First-principles data

Within r2SCAN+D3(BJ), a P dopant on a S site (PS) in hexagonal Ga2SeS (P-6m2) (12.5% P doping) (remark: doubtful: the moment doesn't fit the electron count, so bands are partly filled on this k-mesh) is found to have a calculated largest energy gap near the Fermi level of 1.298 eV and a calculated E_LUMO − E_HOMO of 0.000 eV.

monoclinic In2Ga2As3N (Pm) was studied in PBEsol, where its density equals 5.786 g/cm³, its mean nearest-neighbour distance equals 2.262 Å, its unit-cell parameter a equals 6.415 Å, its lattice parameter b equals 3.942 Å, its c lattice constant equals 6.899 Å and its lattice angle β of the conventional cell equals 90.39 deg.

trigonal Si3SnC2 (P321) was studied in PBEsol+D3(BJ), where its average volume per atom equals 14.2 Å^3/atom.

The neutral N interstitial (N_i) in rhombohedral PtTe (platinum telluride) (R-3m) (28 atoms/cell) was studied in LDA, where its DOS within ~0.4 eV of EF equals 0.470 states/eV per atom.

An Ag dopant on a Cd site (AgCd) in orthorhombic MgCdZn2O4 (magnesium cadmium zinc oxide) (Amm2) (25% Ag doping) was studied in PBE, where its total spin magnetic moment of the cell equals 1 μB and its highest spin moment of any atom equals 0.278 μB.

A Ga dopant on an Al site (GaAl) (next to 9 Al and 3 Mo) in rhombohedral NbMoAl10 intermetallic (R-3) (1/40 substitution) was studied in PBE, where its DOS within ~0.4 eV of EF equals 0.233 states/eV per atom.

Ag10NiPdSn4 (Fmm2) was studied in r²SCAN, where its average volume per atom equals 18.0 Å^3/atom.

Within AM05, TlPb (R-3m) is found to have a DOS within ~0.2 eV of EF of 0.427 states/eV per atom and an average Fermi velocity of 12.15 10⁵ m/s.

Within HSE06@PBE, the monoclinic BeZnSTe (010) surface (Cm) (film thickness 7.7 Å) is found to have a calculated minimum vertical band gap of 3.322 eV.

Within PBE, rock-salt ZnO (Fm-3m) is found to have a calculated minimum vertical band gap of 2.366 eV. Experimentally, ZnO (P63mc) has a band gap of 3.24 eV (powder, diffuse reflectance).

the D019 WCo3 (0001) surface (P63/mmc) (film thickness 8.2 Å) was studied in AM05, where its work function equals 4.82 eV.

Within LDA, a (111) slab of cubic YSn3 intermetallic (Pm-3m) (film thickness 5.3 Å) is found to have a work function of 4.13 eV.

Within PBE, a (11-20) slab of rhombohedral LuRuS2 (lutetium ruthenium sulfide) (R-3m) (film thickness 7.7 Å) is found to have a DOS within ~0.2 eV of EF of 0.690 states/eV per atom.

Within r²SCAN, the neutral H interstitial (H_i) in orthorhombic Zr2NbMoN4 (zirconium niobium molybdenum nitride) (Pmm2) (supercell size: 32 atoms, reference: pure elements) is found to have a ΔEf of 0.55 eV.

The (001) surface of FeMoSi2 (P21) (9.4 Å film) was studied in MACE-MPA-0 (machine-learned potential), where its E_surf equals 2.36 J/m².

Within PBE+D3(BJ), CuPt-ordered InAlP2 is found to have a compression modulus of 76 GPa.

The (100) surface of SiGe (Iba2) (10.2 Å film, hydrogen-capped) was studied in PET-OMat-S (machine-learned potential), where its γ (relative to bulk and molecular H2) equals 0.126 J/m².

Within PBE, tetragonal Cd2SeS (P-4m2) is found to have an average volume per atom of 27.9 Å^3/atom.

zinc-blende GaAs (F-43m) was studied in LDA, where its average volume per atom equals 22.0 Å^3/atom. When it is measured, the volume is 22.59 Å³/atom (diffraction).

Within PBE, the (100) surface of MnP-type PtGe (Pnma) (8.6 Å film) (remark: doubtful) is found to have a DOS within ~0.2 eV of EF of 0.416 states/eV per atom.

Within PET-OMat-S (machine-learned potential), the (110) surface of Na3Cl2Br (I4/mmm) (5.7 Å film) is found to have an E_surf of 0.12 J/m².

Within PBEsol, tetragonal In2GaSn3 intermetallic (I-4m2) is found to have a DOS within ~0.4 eV of EF of 0.581 states/eV per atom.

Within PBE, orthorhombic Mg2PdAg intermetallic (Cmmm) (with +1.2% equibiaxial strain applied parallel to (110)) is found to have a DOS within ~0.4 eV of EF of 0.354 states/eV per atom.

A (001) slab of galena (PbS) (Fm-3m) (film thickness 9.0 Å) was studied in PBEsol, where its EA equals 3.67 eV. When PbS (Fm-3m) is measured, the electron affinity is 4.6 eV (300 K).

Within PBE, a (11-20) slab of rhombohedral InGa2Al2Sb5 (indium gallium aluminum antimonide) (R3m) (film thickness 6.6 Å) is found to have an IP of 4.57 eV.

Within PBE, the monoclinic TiGeSi (001) surface (C2/c) (film thickness 10.9 Å) is found to have a work function of 3.92 eV.

The neutral O interstitial (O_i) in L12 MnZn3 (Pm-3m) (32 atoms/cell) was studied in vdW-DF-C09 (remark: not the ground state), where its DOS within ~0.4 eV of EF equals 0.497 states/eV per atom, its spin polarization ratio near the Fermi energy equals -19.57 % and its highest spin moment of any atom equals 3.074 μB.

In2AlGaSe2Te2 (Pm) was studied in LDA (remark: doubtful: it includes the strain energy of another functional's geometry), where its mixing enthalpy with respect to Pm InGaSeTe and Pm InAlSeTe equals 16.71 meV/atom.

rhombohedral YScIn2N4 (yttrium scandium indium nitride) (R-3m) was studied in LDA (remark: doubtful), where its conduction-band effective mass equals 0.59 m_e.

Within PBE, a neutral Hg-on-Sb antisite defect (HgSb) in hexagonal KHgSb (potassium mercury antimonide) (P63/mmc) (24 atoms/cell) is found to have a calculated E_LUMO − E_HOMO of 0.000 eV.

A (010) film of Ba3Al2Si2 (barium aluminum silicide) (thickness of about 10 Å, with substitution of the outermost Ba by La) was studied in optB86b-vdW, where its calculated band gap Eg equals 0.00 eV.

A (11-20) slab of rhombohedral KNaF2 (potassium sodium fluoride) (R-3m) (film thickness 7.0 Å) was studied in HSE06@PBE, where its calculated minimum vertical band gap equals 6.831 eV.